Computed values

Crystal, Space group, Case, Theory, Remark, Result, measured
hexagonal PbZnCs2, "P6_3/mmc, #194", -, HSE06 hybrid DFT, -, magnetic moment 0.0 μB/atom, -
monoclinic FeBiO3, "Cc, #9", -, "r2SCAN+U, at 0 K, by one route", -, spontaneous polarisation 150.9 μC cm⁻², "FeBiO3 (perovskite, R3c): spontaneous polarisation 100 μC/cm² (remanent polarisation)"
anti-bixbyite Mg3P2, -, temperature: 300, Boltzmann equation in r2SCAN, -, average phonon broadening relative to mode frequency at 300 K from the BTE with the r2SCAN functional 1.05 %, -
AlB2-type GdB2, -, -, r2SCAN meta-GGA, -, V/N 12 Å³ per atom, -
orthorhombic HgIBr, "Cmc2_1, #36", -, HSE06 hybrid DFT, -, computed minimum direct band gap 2.90 eV, "HgIBr (alloy, Cmc21): band gap 2.7 eV (approximate absorption edge from UV-vis diffuse reflectance)"
Cu24MgAl7S32, Cmm2, -, r2SCAN meta-GGA, -, difference in %R between polarizations (λ = 555 nm) 2 points, -
orthorhombic MoSnO4, "Cmmm, #65", -, r2SCAN meta-GGA, the magnetic order is undecided, largest site-resolved magnetic moment 1.16 μB; volume magnetization μ_0M 0.33 T; energy of the lowest non-ferromagnetic order relative to the ferromagnetic state 5 meV per magnetic atom, -
cubic RuMg2O4, "Fd-3m, #227", -, r2SCAN meta-GGA, -, magnetic moment 0.0 μB/atom, -
(100) cubic IrMgSrBaO6 surface, "F-43m, #216", -, r2SCAN meta-GGA, may be polar, surface energy 1.3 J/m2, -
tetragonal TiLaSrO4, "I4mm, #107", -, SCAN, -, magnetic moment 0.0 μB/atom, -
orthorhombic CuKO2, "Immm, #71", -, r2SCAN+U, -, crystallographic density D_x 3.24 g cm⁻³; ΔE vs. competing phases -36 meV/atom, -
trigonal CuLuTe2, "P3m1, #156", "temperature: 900, bands: hse06, carriers: electrons, doping: 19", strained cells' stresses (r2SCAN), -, longitudinal elastic modulus (AMSET input) 92 GPa, -